Calculated properties

At the sX-LDA level, Ga2SeTe2 (space group Cc) (-1.5% biaxial strain in the (010) plane, other dimensions held) shows a calculated Eg of 1.59 eV. As measured, unstrained Ga2SeTe2 (defect zincblende, vacancies without long-range order, F-43m) has a band gap of 1.27 eV (optical transmission and reflectance).

According to HISS+SOC, Zr4CO3 (space group Pm-3m) has a calculated Eg of 0.00 eV.

According to DFT-LDA, CuNi2Co3 (space group P4/mmm) has a calculated Eg of 0.00 eV.

At the DFT-LDA level, TiNbTaN3 (space group Cm) shows a calculated Eg of 0.00 eV.

According to evGW0@r2SCAN, CaTlInBr2Cl2 (space group Cm) has a calculated Eg of 4.70 eV.

At the MS1 level, Y2ZnGeO6 (space group R-3) shows a calculated Eg of 3.97 eV.

At the WC level, Y2Zr2Ir4AlGa (space group C222) shows a calculated Eg of 0.00 eV.

According to r2SCAN meta-GGA, Na2PbHgCl6 (space group R3) (uniaxially strained by -0.75% along [1-100]) has a calculated Eg of 2.69 eV.

According to r2SCAN meta-GGA, Zr3GeO8 (space group I-42m) (under biaxial strain of +2% in the (110) plane, other dimensions fixed) has a calculated Eg of 4.44 eV.

According to vdW-DF3-opt1, AgTi4 (space group I4/mmm) has a calculated Eg of 0.00 eV.

At the AM05+U+SOC level, CaFeS2O8 (space group C2/m) shows a calculated Eg of 3.22 eV.

According to HSE06 hybrid DFT, SrWO4 (space group P2/c) has a calculated Eg of 4.81 eV.

At the HSE12s level, Ti4AlSn (space group C2/m) shows a calculated Eg of 0.00 eV.

At the HSE06 hybrid DFT level, AlN (space group Fm-3m) (+1.2% biaxial strain in the (001) plane) shows a calculated Eg of 5.77 eV. When unstrained AlN (wurtzite, P63mc) is measured, the band gap is 6.23 eV.

At the HSE06 hybrid DFT level, SnSiS4 (space group I-4) shows a calculated Eg of 3.43 eV.

According to rMS-RPBEl, Zr6AuP2 (space group P-62m) has a calculated Eg of 0.00 eV.

According to r2SCAN+D3(BJ), HgB2C8N8 (space group P-3m1) (-1.5% biaxial strain in the (0001) plane) has a calculated Eg of 5.00 eV.

According to HSE06 hybrid DFT, Mo2Si (space group P4/nmm) (lattice parameters set to Ti2Si values) has a calculated Eg of 0.00 eV.

At the HSEsol+SOC level, InAl4SbAs4 (space group R3m) (under biaxial strain of +0.5% in the (11-20) plane) shows a calculated Eg of 1.13 eV.

According to HSE06 hybrid DFT, CsLaS2 (space group P6_3/mmc) has a calculated Eg of 3.42 eV.

At the HSE06 hybrid DFT level, La2Rh (space group Fm-3m) shows a calculated Eg of 0.00 eV.

At the r2SCANh level, Hg2Mg2Se3Te (space group P-4m2) (under biaxial strain of +1.6% in the (100) plane) shows a calculated Eg of 0.94 eV.

At the MS2 level, BaAgBiTe3 (space group P2_1/m) shows a calculated Eg of 0.77 eV.

At the HISS+SOC level, Pb2Mg2S3Se (space group Pmm2) shows a calculated Eg of 1.31 eV.